Simulation summary

With GAM, we obtain for LaZnAsN(11-20) surface (space group P6_3mc, hexagonal) (thickness t = 6.0 Å) a density of states within about 0.2 eV of the Fermi energy of 1.005 states/eV per atom.

With r²SCAN, we obtain for Cd substituting for Cu in Ag2CuAsO4 (space group P1) (12.5% Cd) a lattice parameter along the a axis of 5.017 Å, a lattice constant b of 5.084 Å, a c of 5.330 Å, a mean distance between the dopant and its 2 nearest neighbours of 2.176 Å and a ΔV_atom/V_atom of 1.709 %.

Calculations on Hf4GeSi (space group P4/mcc, tetragonal) with HSE06 (remark: doubtful: it includes the strain energy of another functional's geometry) yield an E_f of -0.78 eV atom⁻¹.

With DD-RSH-CAM, we obtain for fergusonite YNbO4 (space group C2/c) a calculated largest energy gap near the Fermi level of 6.590 eV and a calculated energy gap between occupied and unoccupied states of 6.590 eV. Experimentally, it has a band gap of 4.55 eV (monoclinic fergusonite, powder, UV-vis diffuse reflectance).

Calculations on potassium difluorodioxoiodate (KIO2F2) (space group Pca2_1, orthorhombic) with LDA yield a calculated largest energy gap near the Fermi level of 3.974 eV and a calculated energy gap between occupied and unoccupied states of 3.974 eV.

Calculations on Fe2Co (space group P-3m1, trigonal) with GGA-PBEsol yield an elastic modulus C33 of 393.5 GPa, an elastic modulus C44 of 95.85 GPa, a max. atomic spin moment ms of 2.553 Bohr magnetons, a ν_VRH of 0.288, a speed of sound (longitudinal, polycrystalline) of 6.460 km s⁻¹ and a vt (polycrystal) of 3.522 km s⁻¹.

Calculations on orthorhombic beryllium silicon nitride with MACE-MPA-0 (machine-learned potential) yield a mean atomic volume of 8.5 A^3/atom. Measurements on it find a volume of 8.36 Å³/atom (diffraction).

With r2SCAN+rVV10, we obtain for LaNi4Si2(101) surface (space group I4/mcm, tetragonal) (thickness t = 7.7 Å) a surface energy per unit area of 1.91 J m-2.

Calculations on W2RuCuAl4 (space group Pmm2, orthorhombic) with GGA-PBEsol yield a density of states within about 0.4 eV of the Fermi energy of 0.533 states/eV per atom.

With GGA-PBEsol, we obtain for La2CoAlO6(11-20) surface (space group R-3, rhombohedral) (thickness t = 8.0 Å) a VBM depth below vacuum of 5.04 eV.

Calculations on a (110)-oriented film of RbScO2 (roughly 10 angstroms thick, using the ordered phase's crystallographic axes, outermost rubidium atoms replaced by potassium) with r²SCAN yield a calculated smallest direct gap of 3.366 eV.

With LDA, we obtain for a (0001)-oriented film of Ir2In3 (~11 Å thick, outermost In replaced by Cd) a density of states within about 0.2 eV of the Fermi energy of 0.454 states/eV per atom.

Calculations on a neutral Sb vacancy in Ba2AuSb (space group Fm-3m) (32-atom cell) with CAM-B3LYP yield a max. atomic spin moment ms of 0.019 Bohr magnetons.

With LDA, we obtain for WMo2VSe8 (space group Pmm2, orthorhombic) a density of states within about 0.4 eV of the Fermi energy of 0.387 states/eV per atom.

Calculations on TiMnRuAl(110) surface (space group F-43m, cubic) (thickness t = 4.2 Å) with MS-B86bl (remark: doubtful) yield a work function φ of 4.34 eV.

Calculations on ScZrAl (space group I4mm, tetragonal) with GGA-PBEsol yield a density of states within about 0.4 eV of the Fermi energy of 0.853 states/eV per atom.

With optB88-vdW, we obtain for a (101)-oriented film of Ca3W2N6 (roughly 8 angstroms thick, using the ordered phase's crystallographic axes, outermost nitrogen atoms replaced by arsenic) a VBM depth below vacuum of 5.07 eV.

Calculations on the (100) surface of TiNi2Cu (space group Pmmn) (4.2 Å film) with AM05 yield a work function φ of 4.38 eV.

With HSE06, we obtain for a neutral missing Mg atom (v_Mg) in BaCa6Mg2 (space group P4/mmm, tetragonal) (cell size N_atoms = 36) a density of states within about 0.4 eV of the Fermi energy of 0.945 states/eV per atom.

With GGA-PBEsol, we obtain for Rb2KCu3As2 (space group R-3m, rhombohedral) an E_f of -0.23 eV atom⁻¹.

With GGA-PBEsol, we obtain for La4Ga2Al (space group R-3m) a calculated band gap of 0.00 eV.

Calculations on a (100)-oriented film of IrNi4 (roughly 8 Å in thickness, a {310} face of the cubic parent, outermost nickel substituted with platinum) with vdW-DF-cx yield a density of states within about 0.2 eV of the Fermi energy of 1.691 states/eV per atom, a spin polarization near the Fermi level of -12.76 % and a max. atomic spin moment ms of 0.572 Bohr magnetons.

Calculations on an Ag-for-Pd substitution (Ag_Pd) in TaPd2 (space group Immm, orthorhombic) (1 of 18 replaced) with optPBE-vdW (remark: doubtful: it includes the strain energy of another functional's geometry) yield an energy of substitution of 1.10 eV.

With vdW-DF-cx, we obtain for Mn2Al3Si2 (space group Cm, monoclinic) a calculated band gap of 0.00 eV.

With HSE06, we obtain for a Bi-for-Se substitution (Bi_Se) in a sheet of stannic selenide (SnSe2) (1 of 24 replaced) (remark: doubtful) a work function φ of 5.88 eV.

With HSE06, we obtain for YPt2Al(11-20) surface (space group R-3m, rhombohedral) (thickness t = 4.3 Å) (remark: doubtful: it includes the strain energy of another functional's geometry) a surface energy per unit area of 1.45 J m-2.

With HSE06, we obtain for a Co-for-Fe substitution (Co_Fe) (next to 4 Fe and 8 Ni) in MnFe6PtNi2 (space group P4mm, tetragonal) (16.7% Co-doped) a density of states within about 0.4 eV of the Fermi energy of 0.425 states/eV per atom, a spin polarization near the Fermi level of -46.74 %, a total spin moment ms of the cell of 23.95 Bohr magnetons and a max. atomic spin moment ms of 3.990 Bohr magnetons.

Calculations on a neutral missing Cu atom (v_Cu) (3-fold site) in covellite copper(II) sulphide (space group P6_3/mmc, hexagonal) (cell size N_atoms = 36) with TM yield a density of states within about 0.4 eV of the Fermi energy of 0.400 states/eV per atom.

With r²SCAN, we obtain for the (100) surface of MgAg2SiTe4 (space group I-42m) (15.7 Å film) a calculated band gap of 0.69 eV.

With PET-OMat-S (machine-learned potential), we obtain for Y3ScIr4(110) surface (space group P4/mmm, tetragonal) (thickness t = 11.6 Å) a surface energy per unit area of 1.41 J m-2.

Calculations on Hf2ZrPt3Al3 (space group Amm2) with PET-MAD-S 1.6 (machine-learned potential) (remark: doubtful: it relaxed to a cell whose proportions differ from the given one's by over 8%) yield an E_f of -1.13 eV atom⁻¹.

With rVV10, we obtain for a free-standing 2D crystal of NbNi2Te2Se (space group P2_1/m, monoclinic) (1 layer thick) a work function φ of 4.80 eV.